Formula & Symmetry & System & Theory & Result & experiment \\
\hline
stishovite (SiO₂) & P4₂/mnm, #136 & - & rigid-ion Morse (force field) & volume 8.4 Å³ per atom & volume = 7.75 Å³/atom (diffraction) \\
Ti4Pt & R-3m & - & DFT-PBEsol & formation energy -0.47 eV per atom & - \\
HfSc2Au & P4/mmm & - & DFT-r2SCAN & density 9.069 g/cm³; mean distance to the nearest neighbour 3.003 Å; lattice constant a 3.225 Å; lattice constant c 8.190 Å; mean distance from the Sc site to its 12 nearest neighbours 3.121 Å & - \\
B₂PSb & R3m, #160 & [0001] axis strained by +1.5%, remaining dimensions unchanged & DFT-PBEsol & energy relative to the unstrained cell 3.161 meV/atom; uniaxial stress, positive in tension 4.617 GPa & - \\
LaInSe₂ & R3m, #160 & - & DFT-PBEsol & elastic constant C13 28.07 GPa; elastic constant C33 44.99 GPa; elastic constant C44 16.10 GPa; Poisson's ratio (Hill average) 0.327; longitudinal speed of sound in a polycrystal 3.139 km/s; transverse speed of sound in a polycrystal 1.591 km/s & - \\
Ti₂ZnN & P6₃/mmc, #194 & -1.2% [11̄00] uniaxial strain & DFT (LDA) & calculated band gap 0.00 eV & - \\
GaAl₃N₄ & Amm2, #38 & +1% [100] uniaxial strain & WC & calculated band gap 3.21 eV & Al0.75Ga0.25N (alloy, wurtzite, P63mc): band gap = 5.25 eV (film, 300 K, deep-UV photoluminescence) \\
L12 CrPt3 & Pm-3m & - & optB88-vdW+SOC & calculated band gap 0.00 eV & - \\